Simulation summary

CsInSe (space group P4/nmm, No. 129) was studied in PBEsol, where its atomic volume equals 36 Å³ per atom.
Pb3S2Te (space group C2/m, No. 12) (Immm ordered phase) was studied in PET-OMat-S (machine-learned potential), where its atomic volume equals 30 Å³ per atom.
Experiment gives C20H17ClN2O4 (P1) at ambient pressure a volume of 10.29 Å³/atom (296 K, diffraction). C20H17ClN2O4 (space group P1, No. 1) (under 3 GPa) was studied in rVV10, where its atomic volume equals 8 Å³ per atom.
Experimentally, C14H22CuN4 (P-1) has a volume of 8.91 Å³/atom (173 K, diffraction). C14H22CuN4 (space group P-1) was studied in rVV10, where its atomic volume equals 8 Å³ per atom.
Within r2SCAN, Ta3Mo5 (space group Imm2, No. 44) (under 4 GPa) is found to have an atomic volume of 16 Å³ per atom.
Within MACE-MPA-0 (machine-learned potential), Nb3GaN (space group Cmcm, No. 63) (biaxially strained by -0.8% in the (001) plane) is found to have an atomic volume of 14 Å³ per atom.
Within PET-OMat-S (machine-learned potential), HfNi2Si2 (space group I4/mmm, No. 139) (under uniaxial strain of -1.5% in the [100] direction) is found to have an atomic volume of 13 Å³ per atom.
As measured, C14H14N4O4 (P-1) at ambient pressure has a volume of 9.93 Å³/atom (298 K, diffraction). Within r2SCAN+D3(BJ), C14H14N4O4 (space group P-1, No. 2) (under 1 GPa) is found to have an atomic volume of 9 Å³ per atom.
Within r2SCAN+SOC, ScZr4TiPb4 (space group P4/m, No. 83) is found to have an atomic volume of 23 Å³ per atom.
Within PBEsol, Ti3W (space group Immm, No. 71) is found to have an atomic volume of 16 Å³ per atom.
Within HSE06+D3, SnGeSSe3 (space group P3m1) (+1.6% biaxial strain in the (0001) plane) is found to have an atomic volume of 25 Å³ per atom.
In5GaAlP7 (space group R3m) was studied in PET-MAD-S 1.6 (machine-learned potential), where its atomic volume equals 24 Å³ per atom.
As measured, MoS2 (R3m) has a volume of 17.73 Å³/atom (diffraction). Within PET-OMat-S+D3(BJ) (machine-learned potential), 3R-MoS2 (space group R3m) is found to have an atomic volume of 17 Å³ per atom.
Ca4Mn3Zn (space group Pmm2, No. 25) (under 1.5 GPa) was studied in MACE-MPA-0 (machine-learned potential) (remark: doubtful: it relaxed to a cell whose proportions differ from the given one's by over 8%), where its atomic volume equals 25 Å³ per atom.
In experiments on InN (P63mc), the volume is 15.39 Å³/atom (diffraction). Within TM, InN (space group P42/mnm) is found to have an atomic volume of 16 Å³ per atom.
When unstrained CuCr2Se4 (Fd-3m) is measured, the volume is 19.72 Å³/atom (293 K, diffraction). Within PBEsol, CuCr2Se4 (space group Fd-3m, No. 227) (under uniaxial strain of -1.5% in the [111] direction) is found to have an atomic volume of 19 Å³ per atom.